Computed values

- ordered Mg0.25Cd0.25Hg0.5Se [No. 99]: r²SCAN mean atomic volume 23.0 A^3/atom
- TiPt9Cu2 [No. 139], I4/mmm order with 56% unlike pairs: EAM (force field) mean atomic volume 14.4 A^3/atom
- MnNbRh2 [No. 123]: PBEsol mean atomic volume 14.3 A^3/atom
- hexagonal SrNiO3 [P63/mmc], +1.5% uniaxial strain along [1-100]: PET-OMat-S+D3(BJ) (machine-learned potential) mean atomic volume 12.0 A^3/atom
- HNiOF [No. 160], spins parallel: PBEsol mean atomic volume 9.3 A^3/atom
- Sr2HfSnO6 [No. 12]: PBEsol mean atomic volume 13.4 A^3/atom
- HfCoNiSi2 [No. 66]: LDA mean atomic volume 12.8 A^3/atom
- Sr2Ge3S8 [No. 12]: r²SCAN mean atomic volume 23.2 A^3/atom
- Nb5Mn4Ru [No. 123]: r²SCAN mean atomic volume 14.5 A^3/atom
- CH4N2Se [No. 113], +1% biaxial strain in the (001) plane: HSE06+D3 mean atomic volume 14.2 A^3/atom
- Ti2W2CoAl7 [No. 44]: EAM (force field) mean atomic volume 16.5 A^3/atom
- MnCoGe [No. 189]: PBEsol mean atomic volume 12.5 A^3/atom
- C30H12O4 [P-1]: HSE06+D3 mean atomic volume 9.8 A^3/atom [lab value: volume 9.88 Å³/atom (298 K, diffraction)]
- germanium diselenide (GeSe2) [No. 122], at 6 GPa: r²SCAN mean atomic volume 23.2 A^3/atom
- Co4PdPt [No. 8], no spin: PBEsol mean atomic volume 11.7 A^3/atom
- TaMoN [No. 129], -2% uniaxial strain along [001]: r²SCAN mean atomic volume 12.3 A^3/atom [lab value: unstrained TaMoN (P4/nmm): volume 12.34 Å³/atom (diffraction)]
- LuRuZn4 [No. 216]: rMS-RPBEl mean atomic volume 15.1 A^3/atom
- HfPd2Cu [I4/mmm]: BEEF-vdW mean atomic volume 15.9 A^3/atom
- Ba4Zr3O10 [No. 139]: rigid-ion Morse (force field) mean atomic volume 15.7 A^3/atom
- Ba2SrAu [No. 59]: PBEsol mean atomic volume 44.3 A^3/atom
- BaRhSi [No. 198], -2% biaxial strain in the (110) plane: r²SCAN mean atomic volume 24.1 A^3/atom
- Ru3Ir [No. 25]: LDA mean atomic volume 13.3 A^3/atom
- wurtzstannite copper zinc tin sulfide: r²SCAN mean atomic volume 19.8 A^3/atom [lab value: Cu2ZnSnS4 (I-4): volume 20.02 Å³/atom (293 K, diffraction)]
- Hf2IrGa3 [No. 166]: PET-OMat-S (machine-learned potential) mean atomic volume 16.8 A^3/atom
- C10H8N2S [No. 2], at 4.5 GPa: LDA mean atomic volume 7.9 A^3/atom [lab value: C10H8N2S (P-1) at ambient pressure: volume 10.49 Å³/atom (120 K, diffraction)]
- CuTlTe2 [No. 115]: PBEsol+D3(BJ) mean atomic volume 29.3 A^3/atom
- GeSiC [No. 109]: r²SCAN mean atomic volume 14.1 A^3/atom
- InGaB4As6 [Cm], -2% uniaxial strain along [001]: HSE06 mean atomic volume 16.7 A^3/atom
- Ga5Sb2AsS3 [No. 25]: PBEsol mean atomic volume 25.5 A^3/atom
- Hf2Zr2CN3 [P3m1], at 4.5 GPa: r²SCAN mean atomic volume 11.8 A^3/atom
- Nb5Ni [No. 123]: r²SCAN mean atomic volume 16.8 A^3/atom [lab value: Nb5Ni (Fd-3m): volume 16.44 Å³/atom (diffraction)]
- lithium persulfide (LiS) [No. 216]: r²SCAN mean atomic volume 20.1 A^3/atom